Simulation summary

According to PBEsol, Na3As-type sodium phosphide has a volume per atom of 23.0 Å3/atom. In the lab, it shows a volume of 23.32 Å³/atom (165 K, diffraction). At the PET-OMat-S (machine-learned potential) level, MnLi$_2$Sn in Fm$\bar{3}$m shows a volume per atom of 16.7 Å3/atom. At the PBE level, CaOsO3 in I4/mcm shows a volume per atom of 12.0 Å3/atom. According to PET-OMAD-S (machine-learned potential), Ba2ZrTiTe6 in P-3m1 has a volume per atom of 31.4 Å3/atom. According to rVV10, NbSn$_2$S$_6$ in P$\bar{3}$m1 has a volume per atom of 22.4 Å3/atom. According to SevenNet-l3i5 (machine-learned potential), Ga$_2$ScBN$_4$ in Pm has a volume per atom of 10.9 Å3/atom. At the PET-OMat-S (machine-learned potential) level, TaCu in P$\bar{6}$m2 shows a volume per atom of 15.5 Å3/atom. At the PET-OMat-S (machine-learned potential) level, Mn2SeTe in P-6m2 (-1.6% biaxial strain in the (0001) plane) shows a volume per atom of 20.7 Å3/atom. At the vdW-DF-cx level, hexagonal boron nitride ((0001) in-plane biaxial strain of +2.4%) shows a volume per atom of 9.1 Å3/atom. Measurements on unstrained BN (P63/mmc) find a volume of 9.04 Å³/atom (diffraction). According to PET-OMat-S (machine-learned potential), In3GaAl2N6 in P3m1 (+1% biaxial strain in the (10-10) plane) has a volume per atom of 13.6 Å3/atom. According to PBE, Ag$_{11}$CuSn$_4$ in Amm2 ((001) in-plane biaxial strain of +1.6%) has a volume per atom of 19.2 Å3/atom. At the PBE level, Ce$_2$CoZrO$_6$ in Fm$\bar{3}$m shows a volume per atom of 12.6 Å3/atom. According to PET-OMAD-S (machine-learned potential), Cs$_2$AuSbCl$_6$ in P4/mmm (at p = 2 GPa) has a volume per atom of 28.2 Å3/atom. According to PBE, InAl$_3$P$_2$As$_2$ in Pmm2 (at p = 1 GPa) has a volume per atom of 23.1 Å3/atom. According to PBE, zinc metasilicate ilmenite has a volume per atom of 9.3 Å3/atom. In experiments on ZnSiO3 (C2/c), the volume is 11.05 Å³/atom (diffraction). According to LDA, wurtzite gallium phosphide in P6$_3$mc has a volume per atom of 20.1 Å3/atom. In the lab, GaP (F-43m) shows a volume of 20.24 Å³/atom (diffraction). At the PBE level, Ge$_5$Si$_3$ in P3m1 shows a volume per atom of 22.4 Å3/atom. According to PET-OMat-S (machine-learned potential), Ni4ZnO5 in Immm has a volume per atom of 9.6 Å3/atom. According to PBE, Cs$_3$NbAl$_2$Ge$_3$ in P$\bar{6}$2m has a volume per atom of 35.4 Å3/atom. At the LDA level, Cd$_3$Ga$_2$SnO$_8$ in Cm ((001) in-plane biaxial strain of +2.4%) shows a volume per atom of 12.7 Å3/atom. According to PBEsol, ZrTa$_2$TiSi$_4$ in Pmmm (at p = 6 GPa) has a volume per atom of 15.0 Å3/atom. According to PET-OMat-S (machine-learned potential), TaNbCN in Pmm2 (+1% uniaxial strain along [010]) has a volume per atom of 11.4 Å3/atom. At the r2SCAN level, HfNbSnO$_6$ in Imm2 shows a volume per atom of 10.7 Å3/atom. According to PBE, niobium nitride in P6$_3$mc has a volume per atom of 13.2 Å3/atom. As measured, NbN (Fm-3m) has a volume of 10.57 Å³/atom (diffraction). According to PBE, cubic perovskite potassium niobate has a volume per atom of 13.0 Å3/atom. As measured, KNbO3 (P4mm) has a volume of 12.98 Å³/atom (diffraction). According to LDA, SnO in P63mc has a volume per atom of 19.2 Å3/atom. Experiment gives SnO (P4/nmm) a volume of 18.13 Å³/atom (296 K, diffraction). According to r2SCAN, WHf3CN3 in P4mm, No. 99 has a volume per atom of 11.4 Å3/atom. According to PBEsol, Fe3O4 in Fd-3m (remark: not the ground state) has a volume per atom of 9.3 Å3/atom. Measurements on Fe3O4 (Fd-3m) find a volume of 10.58 Å³/atom (diffraction). According to PBE, cobalt(II) telluride in P6$_3$/mmc has a volume per atom of 17.5 Å3/atom. At the SevenNet-0 (machine-learned potential) level, IrCo$_2$ in P3m1 (at p = 3 GPa) shows a volume per atom of 12.2 Å3/atom. According to PET-OMat-S (machine-learned potential), SrYCoO$_4$ in Cmcm (Amm2 configuration, 78% heteroatomic pairs) has a volume per atom of 12.2 Å3/atom. According to PBEsol, Hf$_2$SiGeTe$_8$ in Pmmm has a volume per atom of 30.1 Å3/atom.